Simulation summary

YScB4 (No. 191)
functional: hybrid DFT (HSE06)
average volume per atom: 11.0 Å³/atom

B3P2Sb (No. 44), +1.2% [100] uniaxial strain
functional: PET-OMat-S (machine-learned potential)
average volume per atom: 13.8 Å³/atom

ordered Mg0.4Zn0.6O (No. 119), -1% (001) biaxial strain
functional: PET-OMat-S+D3(BJ) (machine-learned potential)
average volume per atom: 12.0 Å³/atom

BaSr2CaO4 (No. 65)
functional: rigid-ion Morse (force field)
average volume per atom: 16.9 Å³/atom

Zr2CO (R-3m)
functional: DFT-LDA
average volume per atom: 12.1 Å³/atom

Pt3Rh (Pm-3m), at 6 GPa
functional: SCAN
average volume per atom: 14.2 Å³/atom

Li2CdSiS3Te (No. 8)
functional: PET-MAD-S 1.6 (machine-learned potential)
average volume per atom: 22.7 Å³/atom

tricarbon disulfide (No. 64), external pressure of 2 GPa
functional: rVV10
average volume per atom: 17.8 Å³/atom

monoclinic copper germanium sulphide, +1.5% (010) biaxial strain
functional: DFT (PBEsol)
average volume per atom: 18.3 Å³/atom

Hf6Nb2CrIn3 (No. 65)
functional: DFT (PBEsol)
average volume per atom: 19.7 Å³/atom

TiNbCr4 (No. 216)
functional: DFT-LDA
average volume per atom: 12.9 Å³/atom

columbium (No. 70), external pressure of 6 GPa
functional: DFT (PBEsol)
average volume per atom: 17.3 Å³/atom
experimental value: Nb (Im-3m) at ambient pressure: volume = 18.56 Å³/atom (diffraction)